Simulation summary

Crystal, Space group, Case, Functional, Remark, Result, experimental value
Hf5Te4, I4/m, "(110)-oriented surface, slab: large", "learned potential, on a structure that it relaxed and DFT didn't", -, "adsorption energy of H by a learned potential, on a structure that it relaxed and DFT didn't -0.30 eV", -
TaNb3C4, Cmmm, -, DFT-r2SCAN, -, bulk modulus 319 GPa, -
BaIr4Sb12, Im-3, -, DFT-r2SCAN, -, shear modulus 47 GPa; Young's modulus 122 GPa, -
La2NiCu2, Cmcm, (010) surface, RPBE, -, adsorption energy of whole N2 in RPBE -0.60 eV, -
BaGeN2, I-42d, (110)-oriented surface, r²SCAN+rVV10, -, ionization energy 3.61 eV, -
ZnS, Cmcm, -, rev-vdW-DF2, -, energy of formation -0.57 eV/atom, "ZnS (F-43m): formation enthalpy -206 kJ/mol, or -1.07 eV/atom (298 K, thermochemical tables)"
HfPt, P6_3/mmc, -, DFT-r2SCAN, -, volume 20.2 Å³/atom, HfPt (Pm-3m): volume 16.85 Å³/atom (diffraction)
CsTi3GaBi4, P6/mmm, -, r²SCAN+rVV10, -, volume 29.7 Å³/atom, -
Li2AgGaSiS5, P2_1, -, DFT-HSE06, -, calculated band gap 3.56 eV, -
Al16Sb19, R3, -, r²SCAN+rVV10, -, volume 29.8 Å³/atom, -
Lu7RhGe4O20, P1, -, DFT-r2SCAN, -, bulk modulus 106 GPa, -
Ti4VO8, P1, (10-1)-oriented surface, r²SCAN+U, -, adsorption energy of H on an anion 0.07 eV, -
Ba4Be3SiO6N2, C2/m, -, r²SCAN+rVV10, -, volume 13.6 Å³/atom, -
Be3TeSe2, P3m1, -, r²SCAN+rVV10, -, calculated least direct gap 3.13 eV, -
DyUO4, I4_1/amd, -, DFT-r2SCAN, 4f moments left out, net moment 0.17 μB/atom, -
Ca2NiPdGe2, P-4m2, "(001) surface, no spin", DFT-r2SCAN, -, work function 2.12 eV, -